When Cd2HgS2Te (Cm) (at p = 2 GPa) is calculated with HSE06, the unit-cell parameter a is 14.20 Å, the cell parameter along the b axis is 4.280 Å, the unit cell dimension c is 6.025 Å, the calculated density is 6.179 g/cm^3, the average nearest-neighbor distance ⟨dNN⟩ is 2.571 Å and the shortest Hg nearest-neighbour distance is 2.552 Å.
We ran PET-OMAD-S (machine-learned potential) on CN2TiZr2 (P3m1) (under +3.6% shear between [0001] and [1-100]) and found that its E_strain is 8.233 meV per atom and its shear component of the stress tensor is 6.394 GPa.
We ran PET-OMAD-S (machine-learned potential) on AlBN2 (R3m) and found that its ΔEf is -1.06 eV per atom.
When Co2LiZr2 (Immm) (-3% uniaxial deformation along [010]) is calculated with PBEsol, the E_strain is 6.773 meV per atom and the stress along the uniaxial loading direction (positive for tension) is -4.482 GPa.
When AgC2N3 (Pnma) is calculated with r2SCAN, the volume per atom is 14.5 A^3/atom. In experiments on it, the volume is 14.53 Å³/atom (diffraction).
We ran SevenNet-0 (machine-learned potential) on Co5Cu4Ni (P3m1) and found that its lowest ω_opt(Γ) (< 0 if imaginary) is 29.04 cm⁻¹.
We ran WC on BaS4Ti (C2/c) ((100) biaxial strain, ε = -2%) (remark: doubtful) and found that its average electron effective mass is 2.39 m_e.
We ran r2SCAN on CN2Nb2W2 (P1) and found that its calculated density is 12.14 g/cm^3, its average nearest-neighbor distance ⟨dNN⟩ is 2.126 Å, its unit-cell parameter a is 5.284 Å, its cell parameter along the b axis is 5.304 Å and its unit cell dimension c is 6.130 Å.